ScNi2B2C (I4/mmm), (100) surface, 6.7 Å film
functional: HSE06
remark: doubtful: it includes the strain energy of another functional's geometry
γ_surf: 2.43 J/m2

NbTi2Te6 (C2/m)
functional: r²SCAN+D3(BJ)
average interlayer distance d: 6.907 angstrom

Be4Si3GeP2Sb2As4 (P1)
functional: PBEsol
volume per atom: 19.6 Å3/atom

trivanadium tetrasulfide (V3S4) (P63/m), S-site Cl (Cl(S)) (4-fold site), 1 out of 16
functional: HSE06
ΔE_sub: 0.08 eV

TaPt4 (I4/m)
functional: SevenNet-0 (machine-learned potential)
shear modulus (VRH average): 40.57 GPa
Young's modulus (Voigt–Reuss–Hill average): 115.4 GPa
single-crystal elastic constant C11: 290.3 GPa
single-crystal elastic constant C12: 227.8 GPa
single-crystal elastic constant C13: 231.9 GPa
single-crystal elastic constant C33: 262.1 GPa

Cd4HgTe5 (I-4m2)
functional: HSE06
heat of formation: -0.53 eV/atom

Mn3CoFe6Ni6 (I4mm)
functional: MEAM (force field)
polycrystalline transverse sound velocity: 2.714 km s⁻¹
Debye temperature from elastic constants: 401.3 K

BaPdGeSi2 (I4mm)
functional: PBEsol
single-crystal elastic constant C33: 135.6 GPa
single-crystal elastic constant C44: 56.96 GPa
polycrystalline Poisson's ratio ν (Hill average): 0.262
polycrystalline longitudinal sound velocity: 4.911 km s⁻¹
polycrystalline transverse sound velocity: 2.790 km s⁻¹
Debye temperature from elastic constants: 340.6 K

In2CuMnS4 (I-42m), Zn substituting for In, 1 in 8
functional: PBEsol
ΔE_sub: -1.09 eV

In6Ga2PtO8 (Fm-3m), Zn substituting for Ga, 1 in 4
functional: HISS
theoretical largest Eg near the Fermi energy: 1.820 eV
theoretical energy gap between occupied and unoccupied states: 0.000 eV
M_tot per cell: 1 Bohr magnetons
highest spin magnetic moment among all atomic sites: 0.039 Bohr magnetons

Ba2SrV2O8 (R-3m), neutral Sr-on-Ba antisite, 26-atom cell
functional: r2SCAN
average outward relaxation of the first-neighbor shell around the defect: -0.034 angstrom
largest displacement of a host atom: 0.085 angstrom

(11-20)-oriented Sr3SSe2 surface (P-3m1), 8.7-Å-thick slab
functional: PBEsol
ionisation energy: 4.22 eV

Hf4InGa (P4/mcc), neutral In self-interstitial (In(i)), 24 atoms/cell
functional: r2SCAN
largest displacement of a host atom: 0.730 angstrom

vanadium (V) (Fd-3m), (001) surface plane, 8.0-Å-thick slab
functional: vdW-DF
DOS near EF (about ±0.2 eV): 1.208 states/eV per atom

Y3Zn4Al7 (P-1), neutral Y antisite on the Al site (YAl) (next to 5 Al, 2 Y and 3 Zn), 28 atoms/cell
functional: PBEsol
DOS near EF (about ±0.4 eV): 0.403 states/eV per atom

trirutile nickel tantalate, Ta-site Sc (ScTa), 1 out of 8
functional: LDA
M_tot per cell: 6.003 Bohr magnetons
highest spin magnetic moment among all atomic sites: 1.494 Bohr magnetons

Ti2NiP (P21/m)
functional: PBEsol
heat of formation: -0.95 eV/atom

(10-11)-oriented Mn2Te3 surface (P63/mcm), 4.0-Å-thick slab
functional: r2SCAN
DOS near EF (about ±0.2 eV): 0.437 states/eV per atom
spin polarization near the Fermi level: 37.16 %
highest spin magnetic moment among all atomic sites: 3.917 Bohr magnetons

NiCu3 (Pmmn), (001) surface, 4.3 Å film
functional: PBEsol
DOS near EF (about ±0.2 eV): 0.594 states/eV per atom

(10-11)-oriented ScInO surface (R-3m), 11.8-Å-thick slab
functional: r2SCAN
remark: doubtful
DOS near EF (about ±0.2 eV): 0.248 states/eV per atom

(101)-oriented LaRhAsF surface (P4/nmm), 7.3-Å-thick slab
functional: r2SCAN
ionisation energy: 2.90 eV

HfGeTe (P4/nmm)
functional: SevenNet-l3i5 (machine-learned potential)
volume per atom: 21.6 Å3/atom
measured: volume = 21.22 Å³/atom (diffraction)

(11-20)-oriented Na2TiTeO6 surface (R-3), 10.8-Å-thick slab
functional: PBEsol
γ_surf: 1.05 J/m2

(010)-oriented Cd4S3Te surface (Cm), 10.6-Å-thick slab
functional: LDA
ionisation energy: 5.89 eV